How well do first-principles methods describe C5H4ClIN4O (P21/c)?

Volume. Calculations give 12.29 Å³/atom with r2SCAN+rVV10. Measurements give 12.78 Å³/atom (125 K, diffraction).